At the PBEsol level, Ba3Ir4Ge4 in I-43m shows a 300 K nanowire resistivity for a square cross section 8 nm on a side of 97.2 uOhm cm.
At the vdW-DF-cx level, Tl4(OH)Cl3 in R3 shows a magnetic moment of 0.00 μB per atom.
At the r2SCAN level, LiCu2VO4 in P-42m shows an E_form of -1.74 eV/atom.
According to Slack's formula on r2SCAN's elastic constants, YBiCu2S4 in P3m1 has a lattice thermal conductivity estimated with the Slack equation at room temperature of 3.5 W/m-K.
According to r2SCAN+rVV10, InSn2Br5 in I4/mcm has an E_form of -0.81 eV/atom.
At the a calculation of effective masses (r2SCAN on HSE06's structure, without spin-orbit coupling) level, KSrBiZrO6 in F-43m shows a mh* along the lightest direction of 2.05 m₀, a maximum eigenvalue of the hole effective-mass tensor of 2.05 m₀, an energy separation to the next band at the valence band maximum of 0.00 eV, a minimum energy separation to the next conduction band for states near the CBM of 3.32 eV, a smallest separation ΔE_min to the next band for near-edge hole states of 0.00 eV and an absolute CBM offset between spin channels of 0.00 eV.
According to linear response in PBEsol, HfTiMo in P3m1 has a λep of 0.79.
At the HSE06 level, LaInS2 in R-3m shows a calculated lowest direct bandgap of 2.56 eV.
According to AMSET (r2SCAN's bands fitted to HSE06's, with spin-orbit coupling), BaAgTeBr in P4/nmm (temperature: 300, bands: hse06, carriers: electrons, doping: 19) has a μn at room temperature from AMSET of 40 cm²/Vs, an AMSET electron mobility along the second-best axis at room temperature of 51 cm²/Vs, a relative contribution of polar optical phonons to electron scattering in the pure crystal at room temperature of 98 %, a Fröhlich scattering rate for electrons in the pristine material at room temperature of 135.2 per ps, an AMSET-calculated mobility at room temperature for an electron concentration of 10¹⁹ cm⁻³ of 98 cm²/Vs and an n-type electrical conductivity from AMSET at a carrier density of 10¹⁹ cm⁻³ and T = 300 K of 156 S/cm.
At the Boltzmann equation in PET-MAD, on a structure that the potential relaxed and DFT didn't level, Ag2Th5As2O8 in I4/mmm (temperature: 300) shows an average lattice thermal conductivity at room temperature from the Boltzmann transport equation with a machine-learned potential of 3.96 W/m-K, a Tr(κL)/3 of the isotope-pure crystal at room temperature from the phonon Boltzmann equation with an ML interatomic potential of 3.96 W/m-K, an average fractional linewidth Γ/ω at room temperature from the phonon BTE with an ML potential of 2.5 %, an off-diagonal fraction κOD/κL at room temperature (phonon Boltzmann transport, MLFF) of 9 %, a relative weight of the four-phonon channel in the scattering of phonons that carry heat, from MLIP-based Boltzmann transport at room temperature of 7 % and a phonon mean free path at 50% cumulative lattice thermal conductivity at room temperature (BTE, machine-learning potential) of 6.6 nm.
At the r2SCAN level, TlCu4S3 in P4/mmm shows an α²F-weighted log-average phonon energy from r2SCAN of 8.9 meV, a London magnetic penetration depth of the defect-free crystal from r2SCAN of 104 nm, a coherence length ξ of the defect-free superconductor calculated with the r2SCAN functional of 2575 nm and a r2SCAN-calculated λ × mean-squared phonon energy of 85 meV².
At the r2SCAN+rVV10 level, LaYBiO2 in C2/m shows a transport spin polarization (negative if minority spins dominate) of 0.0 %, an RMS Fermi velocity vF,rms of 11.07 10⁵ m/s, a smallest unscreened plasma frequency for any polarisation direction of 0.10 eV, a ρλ product of 52.9 10⁻¹⁶ Ω m², a resistivity × electron MFP, best axis of 17.7 10⁻¹⁶ Ω m² and a maximum plasma energy ħω_p of 5.54 eV.
At the r2SCAN+rVV10 level, GeBrF5 in C2/c shows a mean atomic volume of 16.0 Å^3/atom.
According to r2SCAN, of the electrons alone, at long wavelengths, BN in P63/mmc has a refr. index of 1.924 and a birefringence Δn of 0.492. As measured, it has a refractive index of 1.8 (hexagonal (graphite-like), 300 K, infrared) and a size of the birefringence of 0.9 (hexagonal layered (hBN), single crystal, at 250 nm, optically negative, imaging spectroscopic ellipsometry).
At the PBEsol level, TiNiSiH in P-6m2 shows a magnetic moment of 0.00 μB per atom.
At the HSE06 level, CeCd2O2F4 in P-3m1 shows a calculated band gap of 3.91 eV.